Computed values

At the SevenNet-0+D3(BJ) (machine-learned potential) level, GeLa2O7Si (Cm) shows a formation energy of -2.98 eV/atom.
At the PBE level, Cl2CsTl (P-3m1) shows a formation energy of -1.49 eV/atom.
According to PBEsol, Ge8Se3Te5 (Cm) has a formation energy of -0.15 eV/atom.
According to MACE-MPA-0 (machine-learned potential), As3CdCsO6 (R3) has a formation energy of -1.41 eV/atom.
In the lab, BaC2 (I4/mmm) shows a formation enthalpy of -74.9 kJ/mol, or -0.259 eV/atom (298.15 K). At the WC level, barium acetylide (C2/c) shows a formation energy of 0.12 eV/atom.
At the PW91 level, Sr2ZrRuO6 (P4/mmm) (started as P4/mmm) (remark: doubtful: it includes the strain energy of another functional's geometry) shows a formation energy of -2.60 eV/atom.
According to WC, SnGe5 (P21) (remark: doubtful: it includes the strain energy of another functional's geometry) has a formation energy of 0.12 eV/atom.
Experimentally, CaGa2 (P63/mmc) has a formation enthalpy of -116 kJ/mol (give or take 0.05, at 298 K, by liquid-gallium solution calorimetry). At the r2SCAN level, CaGa2 (P63/mmc) shows a formation energy of -0.60 eV/atom.